* cubic perovskite barium iridate: optB86b-vdW spin moment per Ir atom 0.00 Bohr magnetons
* LaIr3 [R-3m]: BEEF-vdW cell length a 5.432 Å, c 26.799 Å [experiment: a = 5.32, c = 26.34 Å (rhombohedral PuNi3 type, hexagonal setting, diffraction)]
* barium manganite [P6_3mc]: DFT (PBE) (remark: the highest polar mode's) long-wavelength transverse optical (TO) phonon frequency 645 1/cm
* rock-salt LaS [Fm-3m]: rVV10 compression modulus 81 GPa [experiment: bulk modulus = 83 GPa (fcc)]
* Fe3Al [Fm-3m]: r²SCAN0 cell length a 5.896 Å [experiment: a = 5.79 Å (295 K, room-temperature experimental value quoted from earlier work)]
* double perovskite Ba2CoWO6: revPBE+D3 cell length a 8.110 Å [experiment: a = 8.108 Å (diffraction)]
* Sc3CrO6 [R-3]: HSE06 hybrid DFT spin moment per Cr atom 2.47 Bohr magnetons
* lithium hydride [Fm-3m]: r²SCAN0 high-frequency dielectric constant 3.67 [experiment: electronic permittivity = 3.6 (table mostly at 300 K)]
* CrB-type yttrium monosilicide: MACE-MPA-0 (a learned potential that was trained on PBE), at its own relaxed structure and not DFT's heat of formation -0.85 eV atom⁻¹ [experiment: formation enthalpy = -135 kJ/mol (298 K)]
* praseodymium calcium oxyborate [Cm], geometry optimized at the r²SCAN-D4 level: r2SCAN meta-GGA high-frequency dielectric constant 3.06
* Bi7O5F11 [C2]: DFT (PBE) mean atomic volume 15.7 Å3/atom [experiment: volume = 14.85 Å³/atom (293 K, diffraction)]
* nantokite (copper(I) chloride): LAK mean atomic volume 20.5 Å3/atom [experiment: volume = 19.90 Å³/atom (diffraction)]
* zircon-type ytterbium orthovanadate: revPBE (remark: without LO-TO splitting) highest Γ-point phonon frequency 850 1/cm [experiment: highest zone-centre phonon = 898 cm⁻¹ (Raman)]
* orthorhombic dysprosium orthoferrite: revPBE cell length a 5.684 Å, unit-cell edge length b 7.714 Å, c 5.322 Å [experiment: a = 5.304, b = 5.598, c = 7.624 Å (orthorhombic perovskite, powder, 300 K, Pbnm setting, x-ray diffraction, on the paper's own axes)]
* TlInP2Se6 [P-1]: HSE06+D3 (remark: D3 may have made this false) mean atomic volume 25.5 Å3/atom [experiment: volume = 26.06 Å³/atom (175 K, diffraction)]
* magnesium orthoborate [Pnnm]: RPBE cell length a 4.581 Å, unit-cell edge length b 5.535 Å, c 8.601 Å [experiment: a = 4.497, b = 5.398, c = 8.416 Å (diffraction, on the paper's own axes)]
* calcium zinc oxysulfide [P6_3mc]: optB86b-vdW mean atomic volume 17.2 Å3/atom
* tetragonal iron telluride: r2SCAN meta-GGA heat of formation -0.14 eV atom⁻¹
* diopside (CaMgSi2O6) [C2/c]: revPBE isotropic modulus of rigidity 58.5 GPa, isotropic modulus of elasticity E 144 GPa, Poisson coefficient ν in the isotropic approximation 0.228, single-crystal elastic constant C11 164 GPa, single-crystal elastic constant C12 52.5 GPa, single-crystal elastic constant C13 44.1 GPa [experiment: shear modulus = 72.7 GPa (Brillouin scattering), Young's modulus = 170 GPa (diopside, sintered bioceramic), Poisson's ratio = 0.252 (diopside, single crystal, 298 K, Hill average from single-crystal elastic constants, Brillouin scattering)]
* RhPb [P6/mmm]: revPBE mean atomic volume 22.0 Å3/atom [experiment: volume = 20.61 Å³/atom (diffraction)]
* fluorite ceria: SCAN single-crystal elastic constant C33 365 GPa, single-crystal elastic constant C44 51.1 GPa, single-crystal elastic constant C66 51.1 GPa [experiment: C44 = 60 GPa (fluorite, single crystal, 298 K)]
* ferroelectric lithium tantalate: HSE06 hybrid DFT calculated E_g^dir 5.46 eV [experiment: smallest direct gap = 4.9 eV (298 K)]
* NiSO4·H2O [C2/c]: revPBE isotropic modulus of rigidity 30.6 GPa, isotropic modulus of elasticity E 76.8 GPa, Poisson coefficient ν in the isotropic approximation 0.257, single-crystal elastic constant C11 123 GPa, single-crystal elastic constant C12 53.5 GPa, single-crystal elastic constant C13 27.2 GPa
* cubic SrTiO3 [Pm-3m]: MS2 calculated E_g^dir 2.59 eV [experiment: smallest direct gap = 3.77 eV (cubic perovskite, single crystal, 300 K, spectroscopic ellipsometry)]